{"formula": "Ba6Bi3IBr2", "sg": "C2/m", "xc": "HSE06", "computed electronic band gap [eV]": 1.46}
{"formula": "SrTe (strontium telluride)", "sg": "P63/mmc, #194", "case": "under an applied pressure of 1.5 GPa", "xc": "DD-r2SCANH", "computed electronic band gap [eV]": 3.13, "expt.": "SrTe (Fm-3m) at ambient pressure: smallest direct gap 3.6 eV (optical spectroscopy)"}
{"formula": "La2Pd2ZnHgGa4", "sg": "C222, #21", "xc": "HSE06", "computed electronic band gap [eV]": 0.00}
{"formula": "Zr2InSn", "sg": "P4/mmm, #123", "xc": "HSE06", "computed electronic band gap [eV]": 0.00}